Task: estimate the r2SCAN result for Ca4Mn3O9 in Cm.
Answer: volume per atom 12 Å^3/atom

Task: estimate the r2SCAN result for Li5Ta3S10 in C2/m (ISPIN = 1).
Answer: volume per atom 19 Å^3/atom

Q: What does r2SCAN give for YCo3Si2 in Imma (ISPIN = 1)?
A: The volume per atom is 13 Å^3/atom.

Q: What does r2SCAN give for AgMgF5 in C2/c?
A: The volume per atom is 13 Å^3/atom.

Q: What does r2SCAN give for BaPd3Sn2 in P6mm?
A: The volume per atom is 23 Å^3/atom.

Task: estimate the r2SCAN+rVV10 result for half-Heusler TaCoSn.
Answer: volume per atom 17 Å^3/atom

Task: estimate the r2SCAN result for ThPdGa in P-62m.
Answer: volume per atom 21 Å^3/atom

Q: What does r2SCAN give for rubidium nickel trichloride in Pm-3m?
A: The volume per atom is 23 Å^3/atom.
Measurements on RbNiCl3 (P63/mmc) find a volume of 24.74 Å³/atom (diffraction).

Q: What does r2SCAN give for Li5OCl3 in Cmcm (ISPIN = 1)?
A: The volume per atom is 14 Å^3/atom.

Task: estimate the PBE result for Na2Nb3B10 in R-3m.
Answer: volume per atom 10 Å^3/atom

Task: estimate the r2SCAN result for Li5SbS4 in P2_1/m.
Answer: volume per atom 18 Å^3/atom

Q: What does r2SCAN give for CsGaO2 in C2/c?
A: The volume per atom is 22 Å^3/atom.

Task: estimate the HSE06 result for Na2GeTeO6 in P-31c.
Answer: volume per atom 12 Å^3/atom
Experimentally, Na2GeTeO6 (P-31c) has a volume of 11.96 Å³/atom (diffraction).

Q: What does r2SCAN give for NiO2 in R-3m?
A: The volume per atom is 10 Å^3/atom.

Task: estimate the r2SCAN result for LiHfRhSn in F-43m.
Answer: volume per atom 16 Å^3/atom

Task: estimate the r2SCAN+rVV10 result for Sr2BN2I in P-6m2.
Answer: volume per atom 23 Å^3/atom
Measurements on Sr2BN2I (P21/m) find a volume of 23.97 Å³/atom (diffraction).

Task: estimate the r2SCAN result for MgBe3V8O24 in P1.
Answer: volume per atom 22 Å^3/atom

Q: What does r2SCAN give for TaV3B6C2 in P6/mmm?
A: The volume per atom is 8 Å^3/atom.

Task: estimate the r2SCAN result for Ag2Cu7O8 in P2/m.
Answer: volume per atom 13 Å^3/atom

Q: What does r2SCAN give for L21 Ru2NbGa?
A: The volume per atom is 15 Å^3/atom.

Task: estimate the r2SCAN+rVV10 result for 1T-VSeS.
Answer: volume per atom 19 Å^3/atom

Task: estimate the r2SCAN result for Th3NiPd2 in Cmcm.
Answer: volume per atom 24 Å^3/atom

Task: estimate the r2SCAN result for Mn3NiSi in Cm.
Answer: volume per atom 13 Å^3/atom

Q: What does r2SCAN+rVV10 give for YTh2H6 in I4/mmm?
A: The volume per atom is 13 Å^3/atom.